Simulation summary

## Hf4AgCu (space group C2/m), -2% uniaxial strain along [001]
MACE-MPA-0 (machine-learned potential) results
ΔE vs. the undeformed cell: 3.314 meV atom⁻¹
uniaxial tensile stress (negative in compression): -2.682 GPa

## ordered NiSi0.25Ge0.75 (space group Pm, no. 6), (010) biaxial strain, ε = -0.75%
SevenNet-l3i5 (machine-learned potential) results
volume: 13.2 Å³/atom

## MoFeGe (space group P-62m, no. 189)
r²SCAN results
remark: not the ground state; doubtful: it includes the strain energy of another functional's geometry
E_form: 0.03 eV atom⁻¹

## CaMgAsI (space group Pmm2, no. 25)
r²SCAN results
conduction-band effective mass: 0.24 mₑ

## ScLuAl2O6 (space group P-3m1, no. 164)
r²SCAN results
wavenumber of the lowest-lying optical phonon at the Brillouin zone centre (negative if imaginary): 107.4 cm-1

## InSr2VO6 (space group P4/mmm)
GGA-PBEsol results
volume: 12.8 Å³/atom

## ordered Zr0.5Ti0.5H (space group Pm, no. 6)
MS2 results
calculated electronic band gap: 0.00 eV

## YRu3SnSi (space group P-6m2, no. 187), (0001) biaxial strain, ε = +3.6%
r²SCAN results
total magnetic moment per atom: 0.21 μB/atom

## TiMoSi2 (space group P21/m, no. 11), ε_[001] = -1.2%, uniaxial
GGA-PBEsol results
d_max from Mo to its first coordination shell: 2.596 Å
average lateral strain: 0.366 %

## CsSnI2Br perovskite (space group P4/mmm, no. 123)
PET-MAD-S 1.6 (machine-learned potential) results
volume: 45.1 Å³/atom

## LaYTe6 (space group Amm2, no. 38), under biaxial strain of +1% in the (001) plane, other dimensions fixed
LDA results
ΔE vs. the undeformed cell: 3.219 meV atom⁻¹
average of the two in-plane principal stresses (tension taken as positive): 1.560 GPa

## Sr2BN2Br (space group R-3m, no. 166)
r2SCANh results
calculated direct band gap: 4.079 eV

## ordered CdS0.5Se0.25Te0.25 (space group Cm, no. 8), (001) biaxial strain, ε = -1%
Stillinger-Weber (force field) results
volume: 27.3 Å³/atom

## YTlNi2F8 (space group I422, no. 97)
PBE+U results
volume: 15.2 Å³/atom

## L12 VIr3
GGA-PBEsol results
volume: 13.7 Å³/atom
measured: volume 13.83 Å³/atom (diffraction)

## vacancy-ordered double perovskite Cs2PtCl6
GGA-PBEsol results
wavenumber of the lowest-lying optical phonon at the Brillouin zone centre (negative if imaginary): 48.91 cm-1
mean electronic dielectric constant ε∞: 3.238
long-wavelength index of refraction (isotropic average): 1.799
refractive index difference ne − no: 0.000
measured: refractive index 1.757 (cubic I1_1, at 589 nm)

## Mg2LaCo9 (space group R-3m, no. 166)
PET-OMat-S (machine-learned potential) results
E_form: -0.02 eV atom⁻¹

## HfO2 (space group P42/nmc, no. 137), under an applied pressure of 7.5 GPa
GGA-PBE results
relative change in volume ΔV/V0: -3.788 %

## ordered Ge0.5Si0.5O2 (space group C2221, no. 20), ε_[001] = +1%, uniaxial
PBEsol+D3(BJ) results
calculated direct band gap: 4.209 eV

## ZrTaTe4 (space group P-3m1, no. 164), uniaxially strained by +1.5% along [11-20], zero transverse strain
rev-vdW-DF2 results
average nearest-neighbor distance ⟨dNN⟩: 2.852 Å
minimum distance from Zr to its nearest neighbors: 2.883 Å
d_max from Zr to its first coordination shell: 2.892 Å

## FeIr (space group R-3m, no. 166), (0001) biaxial strain, ε = +1.5%
GGA-PBEsol results
a: 2.691 Å
c-axis lattice parameter: 12.54 Å
volumetric mass density: 15.72 g/cm³
average nearest-neighbor distance ⟨dNN⟩: 2.603 Å
minimum distance from Fe to its nearest neighbors: 2.603 Å
d_max from Fe to its first coordination shell: 2.691 Å

## Ba2HfPbO6 (space group P4/mmm, no. 123)
LDA results
E_form: -2.95 eV atom⁻¹

## NbN (space group Fm-3m), on the lattice of HfN
MACE-MPA-0 (machine-learned potential) results
longitudinal acoustic velocity (polycrystalline average): 6.284 km s⁻¹
transverse sound velocity vt of the polycrystalline aggregate: 2.675 km s⁻¹
ΘD (elastic): 397.2 K
measured: unstrained NbN (Fm-3m): Debye temperature 363 K (calorimetric, heat capacity); unstrained NbN (hexagonal epsilon-NbN, P63/mmc): longitudinal speed of sound 8.77 km/s (ceramic, 300 K, ultrasonic interferometry), transverse speed of sound 4.91 km/s (ceramic, 300 K, ultrasonic interferometry)

## SnTiSe4 (space group P-3m1, no. 164)
GGA-PBE results
density of electronic states g(E) within roughly 0.2 eV on either side of the Fermi level: 0.155 states/eV per atom